Q: What does GGA-PBE give for TaTi2Hf2N5 [R3m, rhombohedral]?
A: The electronic density of states near the Fermi level (within about 0.2 eV) is 0.361 states/eV per atom.

Task: estimate the r²SCAN result for GaIn5SbAs5 [P3m1, trigonal].
Answer: E_f -0.37 eV/atom

Q: What does MACE-MPA-0 (machine-learned potential) give for Zn2NiTe3 [Imm2, orthorhombic]?
A: The volume is 27.7 Å3/atom.

Q: What does optB88-vdW give for ordered Mo0.75W0.25S2 [Imm2, orthorhombic]?
A: The volume is 18.5 Å3/atom.

Task: estimate the DFT-LDA result for TiHfPbSrO6 [Pmmm, orthorhombic] (under biaxial strain of +1.5% in the (001) plane).
Answer: hole effective mass (harmonic mean over directions) 0.481 mₑ

Q: What does GGA-PBEsol give for HfTiN2 [P4/mmm] (on the lattice of HfZrN2)?
A: The compression modulus is 182 GPa.

Task: estimate the GFN1-xTB (tight binding) result for Mo3SnS8 [Pmm2] (+1.2% biaxial strain in the (010) plane) (remark: doubtful: it relaxed to a cell whose proportions differ from the given one's by over 8%).
Answer: electronic density of states near the Fermi level (within about 0.4 eV) 0.190 states/eV per atom, energy relative to the unstrained structure 2.822 meV atom⁻¹ and ⟨σ_∥⟩ (tension positive) 2.039 GPa

Task: estimate the r²SCAN result for CoFePb2O6 [Fm-3m, cubic].
Answer: net magnetic moment μ 0.60 Bohr magnetons per atom

Task: estimate the HSE06@PBE result for ordered BeSe0.25Te0.75 [P-4m2, tetragonal].
Answer: calculated energy gap 2.54 eV

Q: What does GGA-PBE give for ordered Si0.5Ge0.5 [R-3m, rhombohedral] (+1% uniaxial deformation along [11-20])?
A: The c-axis length is 19.39 angstrom, the density is 3.761 g cm⁻³, the average nearest-neighbor distance ⟨d_NN⟩ is 2.398 angstrom, the smallest first-neighbour distance of germanium is 2.431 angstrom, the largest Ge–ligand distance in the first coordination shell is 2.496 angstrom and the mean transverse strain ε_trans is -0.194 %.

Q: What does GW (G₀W₀@PBE) give for cubic ZrBaO3 [Pm-3m, cubic]?
A: The calculated lowest direct bandgap is 4.848 eV.
Experiment gives ZrBaO3 (Pm-3m) a smallest direct gap of 5.3 eV (cubic perovskite, Γ-Γ).

Q: What does HSE06@PBE give for a freestanding sheet of BiSbSeTe2 (-3% uniaxial strain along the shortest lattice vector)?
A: The ionization energy is 5.13 eV.

Task: estimate the GGA-PBEsol result for β-quartz GeO2 [P6222, hexagonal] (remark: doubtful).
Answer: average nearest-neighbor distance ⟨d_NN⟩ 1.754 angstrom and avg. NN distance at the Ge site (4 neighbors) 1.754 angstrom

Q: What does PET-OMAD-S (machine-learned potential) give for TiLaSi2 [Pmn21, orthorhombic] (under biaxial strain of +1% in the (001) plane)?
A: The volume is 19.3 Å3/atom.

Task: estimate the revPBE result for WSe3 [P6/mmm, hexagonal].
Answer: electronic density of states near the Fermi level (within about 0.4 eV) 0.694 states/eV per atom

Task: estimate the PBE+D3(BJ) result for trigonal In2S3 [P-3m1, trigonal] (under biaxial strain of -2% in the (0001) plane).
Answer: minimum optical phonon frequency ω_min at the Γ point (imaginary modes negative) -75.58 cm^-1

Task: estimate the GGA-PBEsol result for Ag2BaGeS4 [I-42m, tetragonal] ((001)-plane biaxial strain: +3%, cell clamped out of plane).
Answer: average nearest-neighbor distance ⟨d_NN⟩ 2.479 angstrom, smallest first-neighbour distance of silver 2.629 angstrom and largest Ag–ligand distance in the first coordination shell 2.629 angstrom

Q: What does r²SCAN give for AlMn2As3 [P-6m2, hexagonal] (P = 6 GPa)?
A: The calculated energy gap is 0.00 eV.

Q: What does MACE-MPA-0 (machine-learned potential) give for PtPdTe2 [P-3m1, trigonal]?
A: The modulus of rigidity (Hill average) is 18.05 GPa, the Young's modulus (Voigt–Reuss–Hill average) is 51.27 GPa, the elastic modulus C11 is 136.4 GPa, the elastic modulus C12 is 99.64 GPa, the elastic modulus C13 is 84.80 GPa and the elastic modulus C33 is 147.5 GPa.

Task: estimate the GGA-PBE result for Sn2AuCu5 [Amm2, orthorhombic].
Answer: volume 15.9 Å3/atom

Task: estimate the PET-OMat-S (machine-learned potential) result for Ag2Sr2SiGe [Pmm2, orthorhombic] (remark: doubtful: it relaxed to a cell whose proportions differ from the given one's by over 8%).
Answer: minimum optical phonon frequency ω_min at the Γ point (imaginary modes negative) 73.62 cm^-1

Q: What does PET-OMat-S (machine-learned potential) give for ordered Ge0.8Si0.2 [I-4m2, tetragonal] (remark: without LO-TO splitting)?
A: The ω_max(Γ) is 386 cm^-1.

Task: estimate the PET-OMat-S (machine-learned potential) result for Pb2Se2VO8Cl [P21, monoclinic] (shear strain of +0.75% between the [010] and [100] directions).
Answer: energy relative to the unstrained structure 0.083 meV atom⁻¹ and tangential stress 0.195 GPa

Task: estimate the GGA-PBEsol result for SnCsClI2 [Pmmm, orthorhombic].
Answer: volume 40.6 Å3/atom

Task: estimate the PET-OMat-S (machine-learned potential) result for FePO4 [Cmcm].
Answer: volume 11.2 Å3/atom
Experiment gives FePO4 (P3121) a volume of 13.94 Å³/atom (diffraction).

Q: What does GGA-PBE give for α-Al2O3 [R-3c, rhombohedral] (under biaxial strain of -3.6% in the (0001) plane)?
A: The static dielectric constant ε_0 is 9.5.
When unstrained Al2O3 (R-3c) is measured, the static permittivity is 9.4 (96% alumina ceramic).

Q: What does GGA-PBEsol give for PbCuLa [P63/mmc, hexagonal] (remark: doubtful)?
A: The electronic density of states near the Fermi level (within about 0.2 eV) is 0.288 states/eV per atom.

Q: What does revPBE give for AlB2-type TiB2 [P6/mmm]?
A: The electronic density of states near the Fermi level (within about 0.2 eV) is 0.130 states/eV per atom.

Task: estimate the revTPSS result for SnPbSeTe [P4/mmm, tetragonal] (under biaxial strain of -2% in the (001) plane).
Answer: energy relative to the unstrained structure 10.79 meV atom⁻¹ and ⟨σ_∥⟩ (tension positive) -2.984 GPa

Task: estimate the PET-MAD-S 1.6+D3(BJ) (machine-learned potential) result for trigonal Te (under biaxial strain of +0.8% in the (0001) plane).
Answer: minimum optical phonon frequency ω_min at the Γ point (imaginary modes negative) 87.12 cm^-1

Task: estimate the GGA-PBEsol result for Zr2LaKO6 [Fm-3m, cubic].
Answer: E_f -3.19 eV/atom

Q: What does GGA-PBE give for CsCl-type HgMn [Pm-3m, cubic] ((111)-plane biaxial strain: +3%, cell clamped out of plane)?
A: The net magnetic moment μ is 0.00 Bohr magnetons per atom.